{"formula": "ZrPd5Ga", "sg": "P4/mmm", "xc": "HSE06", "bulk modulus [GPa]": 163}
{"formula": "Ta2Co9Ni", "sg": "P4/mmm", "xc": "EAM (force field)", "bulk modulus [GPa]": 201}
{"formula": "ordered CuGa0.2Al0.8", "sg": "P4/mmm", "xc": "r²SCAN", "remark": "doubtful: the k-mesh, or the interpolation on it, may be too coarse", "bulk modulus [GPa]": 88}
{"formula": "Li3AcBi2", "sg": "P-3m1", "xc": "PBEsol", "bulk modulus [GPa]": 38}
{"formula": "RbY2TlSe4", "sg": "P-6m2", "xc": "MACE-MPA-0 (machine-learned potential)", "bulk modulus [GPa]": 35}
{"formula": "BiY2FeO6", "sg": "R3", "xc": "HSE06", "remark": "not the ground state", "bulk modulus [GPa]": 141}
{"formula": "Mo3Mg", "sg": "Pm-3n", "xc": "r²SCAN", "bulk modulus [GPa]": 199}
{"formula": "ZrS2", "sg": "R-3m", "experiment": "ZrS2 (P-3m1): bulk modulus 32.7 GPa (powder, synchrotron XRD without pressure medium)", "xc": "rev-vdW-DF2", "bulk modulus [GPa]": 36}
{"formula": "Ni6Al5Sn", "sg": "Cmmm", "xc": "MACE-MPA-0 (machine-learned potential)", "bulk modulus [GPa]": 161}
{"formula": "MgZnPI", "sg": "Pmm2", "xc": "MACE-MPA-0 (machine-learned potential)", "bulk modulus [GPa]": 32}
{"formula": "NaBaVF6", "sg": "P312", "xc": "PBEsol", "bulk modulus [GPa]": 51}
{"formula": "Cu8GaGe2", "sg": "Immm", "xc": "PET-OMat-S (machine-learned potential)", "bulk modulus [GPa]": 114}
{"formula": "CoNi3Si2", "sg": "P-6m2", "xc": "PET-OMat-S (machine-learned potential)", "bulk modulus [GPa]": 209}
{"formula": "Ir7Co", "sg": "Fm-3m", "xc": "HSE03", "bulk modulus [GPa]": 349}
{"formula": "Ir4Pt3", "sg": "Imm2", "xc": "PET-OMat-S (machine-learned potential)", "bulk modulus [GPa]": 286}
{"formula": "CuCoP2O7", "sg": "C2", "xc": "SevenNet-0 (machine-learned potential)", "bulk modulus [GPa]": 85}
{"formula": "SrZn2InGe", "sg": "I4mm", "xc": "PET-OMAD-S (machine-learned potential)", "bulk modulus [GPa]": 53}
{"formula": "Sc3Tl", "sg": "Pm-3m", "xc": "MACE-MPA-0 (machine-learned potential)", "bulk modulus [GPa]": 60}
{"formula": "Rb4OsO4", "sg": "C2/m", "xc": "MACE-MPA-0+D3(BJ) (machine-learned potential)", "bulk modulus [GPa]": 31}
{"formula": "YCuS2", "sg": "C2/m", "case": "lattice parameters set to YCuSe2 values", "xc": "r²SCAN", "bulk modulus [GPa]": 36}
{"formula": "H3Se2", "sg": "P1", "xc": "r2SCAN+D3(BJ)", "bulk modulus [GPa]": 10}
{"formula": "Mg3VO4", "sg": "Cmmm", "xc": "r²SCAN", "bulk modulus [GPa]": 176}
{"formula": "Rh8Cu", "sg": "I4/mmm", "xc": "r²SCAN", "bulk modulus [GPa]": 263}
{"formula": "AgCu2AsTe4", "sg": "I-42m", "xc": "PET-MAD-S 1.6 (machine-learned potential)", "bulk modulus [GPa]": 49}
{"formula": "body-centered cubic Rb", "experiment": "bulk modulus 2.6 GPa (cubic, 298 K)", "xc": "vdW-DF", "bulk modulus [GPa]": 7}
{"formula": "YGa12", "sg": "Fm-3m", "xc": "PBEsol", "bulk modulus [GPa]": 55}
{"formula": "C15 NbCo2", "sg": "Fd-3m", "xc": "HSE12", "bulk modulus [GPa]": 249}
{"formula": "SiW2AlC2", "sg": "P63/mmc", "xc": "SevenNet-l3i5 (machine-learned potential)", "bulk modulus [GPa]": 279}
{"formula": "Ag2CdPbSSe3", "sg": "Amm2", "xc": "MACE-MPA-0 (machine-learned potential)", "bulk modulus [GPa]": 41}
{"formula": "LaAu4Al3", "sg": "P4/mmm", "xc": "PBEsol", "bulk modulus [GPa]": 106}
{"formula": "KHTeO3", "sg": "P-1", "xc": "MACE-MPA-0 (machine-learned potential)", "bulk modulus [GPa]": 11}
{"formula": "Ti5Pt", "sg": "C2/m", "case": "on the lattice of V5Pt", "xc": "PBEsol", "bulk modulus [GPa]": 261}